Calculated properties

La2MgMnO6 (Fm-3m) was studied in r2SCAN+U, where its max. atomic moment equals 2.52 Bohr magnetons, its net magnetization equals 0.00 T and its energy gain of the FM state over the most stable alternative spin configuration equals -9 meV per magnetic atom.
KMgFeF6 (Ima2) was studied in r2SCAN+U, where its max. atomic moment equals 4.08 Bohr magnetons, its net magnetization equals 0.00 T and its energy gain of the FM state over the most stable alternative spin configuration equals -35 meV per magnetic atom.
Within r2SCAN, GdScS3 (Pnma) is found to have a max. atomic moment of 6.97 Bohr magnetons, a net magnetization of 0.00 T and an energy gain of the FM state over the most stable alternative spin configuration of 0.0 meV per magnetic atom.
Within r2SCAN, Sr3Bi2Mn2O9 (Imm2) (remark: the magnetic order is undecided) is found to have a max. atomic moment of 3.09 Bohr magnetons, a net magnetization of 0.37 T, an absolute value of the spin polarization at EF of 50 % and an energy gain of the FM state over the most stable alternative spin configuration of 0.0 meV per magnetic atom.
Within r2SCAN, MgMn2Ni3Si3 (Pnma) is found to have a max. atomic moment of 3.32 Bohr magnetons, a net magnetization of 0.63 T, an absolute value of the spin polarization at EF of 8 % and an energy gain of the FM state over the most stable alternative spin configuration of 23 meV per magnetic atom.
Within r2SCAN+U+rVV10, montroseite vanadium oxyhydroxide is found to have a max. atomic moment of 1.53 Bohr magnetons, a net magnetization of 0.67 T and an energy gain of the FM state over the most stable alternative spin configuration of 4 meV per magnetic atom.
Within r2SCAN, Cs3Gd2O5 (Pm) is found to have a max. atomic moment of 6.87 Bohr magnetons, a net magnetization of 0.00 T and an energy gain of the FM state over the most stable alternative spin configuration of -4 meV per magnetic atom.
Ba2Mn2BiAs3 (Imm2) was studied in r2SCAN, where its max. atomic moment equals 4.02 Bohr magnetons, its net magnetization equals 0.00 T and its energy gain of the FM state over the most stable alternative spin configuration equals -402 meV per magnetic atom.
Within r2SCAN+rVV10, RuTcI6 (P-31m) is found to have a max. atomic moment of 2.05 Bohr magnetons, a net magnetization of 0.00 T and an energy gain of the FM state over the most stable alternative spin configuration of -10 meV per magnetic atom.
MnFeGe (Pnma) was studied in r2SCAN, where its max. atomic moment equals 3.37 Bohr magnetons, its net magnetization equals 1.58 T, its absolute value of the spin polarization at EF equals 8 % and its energy gain of the FM state over the most stable alternative spin configuration equals 99.6 meV per magnetic atom.
Within r2SCAN+rVV10, CaCrCl4 (P-1) is found to have a max. atomic moment of 3.42 Bohr magnetons, a net magnetization of 0.00 T and an energy gain of the FM state over the most stable alternative spin configuration of -6 meV per magnetic atom.
Zr2Fe3Co (R-3m) was studied in r2SCAN, where its max. atomic moment equals 2.59 Bohr magnetons, its net magnetization equals 0.92 T, its absolute value of the spin polarization at EF equals 7 % and its energy gain of the FM state over the most stable alternative spin configuration equals 63 meV per magnetic atom.
K2NaNi3O6 (C2/m) was studied in r2SCAN+U, where its max. atomic moment equals 1.02 Bohr magnetons, its net magnetization equals 0.00 T and its energy gain of the FM state over the most stable alternative spin configuration equals -5 meV per magnetic atom.
MnFe2O4 (I-42d) was studied in r2SCAN+U, where its max. atomic moment equals 4.01 Bohr magnetons, its net magnetization equals 0.00 T and its energy gain of the FM state over the most stable alternative spin configuration equals -258 meV per magnetic atom. Experiment gives MnFe2O4 (spinel, Fd-3m) an ordered moment of 4.6 μB (powder, for Mn, 4.2 K, mean over tetrahedral A site, about 81% Mn, rest Fe, neutron diffraction) and a saturation magnetisation of 0.515 T (290 K).
Rb2CoPdCl6 (P4/mmm) was studied in r2SCAN+U+rVV10, where its max. atomic moment equals 2.61 Bohr magnetons, its net magnetization equals 0.00 T and its energy gain of the FM state over the most stable alternative spin configuration equals -91 meV per magnetic atom.
Within r2SCAN+rVV10, ilmenite NiTiO3 (R-3) is found to have a max. atomic moment of 1.62 Bohr magnetons, a net magnetization of 0.00 T and an energy gain of the FM state over the most stable alternative spin configuration of -5 meV per magnetic atom. In the lab, it shows an ordered moment of 2.25 μB (for Ni) and a saturation moment per atom of 0.446 μB (in a saturating field, 1.5 K, pulsed-field magnetisation).
Within r2SCAN, MnCo2Pt (P4/mmm) is found to have a max. atomic moment of 3.78 Bohr magnetons, a net magnetization of 1.80 T, an absolute value of the spin polarization at EF of 45 % and an energy gain of the FM state over the most stable alternative spin configuration of 59.7 meV per magnetic atom.
Mn2NiN (I4/mmm) was studied in r2SCAN+rVV10, where its max. atomic moment equals 2.80 Bohr magnetons, its net magnetization equals 0.00 T, its absolute value of the spin polarization at EF equals 0.0 % and its energy gain of the FM state over the most stable alternative spin configuration equals -127 meV per magnetic atom.
Within r2SCAN+rVV10, NiBO3 (Pmma) is found to have a max. atomic moment of 0.81 Bohr magnetons, a net magnetization of 0.00 T and an energy gain of the FM state over the most stable alternative spin configuration of -3 meV per magnetic atom.
Mn3FeO4 (I222) was studied in r2SCAN+U (remark: the magnetic order is undecided), where its max. atomic moment equals 4.01 Bohr magnetons and its net magnetization equals 0.00 T.
Within r2SCAN, MnCoGe (P-62m) is found to have a max. atomic moment of 3.55 Bohr magnetons, a net magnetization of 1.39 T, an absolute value of the spin polarization at EF of 58 % and an energy gain of the FM state over the most stable alternative spin configuration of 112.1 meV per magnetic atom. Experiment gives MnCoGe (hexagonal Ni2In-type, P63/mmc) an ordered moment of 2.4 μB (for Mn, NMR). Experiment gives MnCoGe (orthorhombic TiNiSi-type, Pnma) a saturation moment per atom of 1.287 μB (literature measurement).
Within r2SCAN+U, NiWF6 (R-3) is found to have a max. atomic moment of 1.75 Bohr magnetons, a net magnetization of 0.00 T and an energy gain of the FM state over the most stable alternative spin configuration of -37 meV per magnetic atom.
Within PBEsol, monoclinic sodium manganese dioxide is found to have a max. atomic moment of 3.01 Bohr magnetons, a net magnetization of 0.00 T and an energy gain of the FM state over the most stable alternative spin configuration of -139 meV per magnetic atom. As measured, NaMnO2 (C2/m) has an ordered moment of 2.92 μB (for Mn).
Ba2NiIrO6 (Fm-3m) was studied in r2SCAN (remark: the magnetic order is undecided), where its max. atomic moment equals 1.71 Bohr magnetons, its net magnetization equals 0.00 T and its energy gain of the FM state over the most stable alternative spin configuration equals -1 meV per magnetic atom.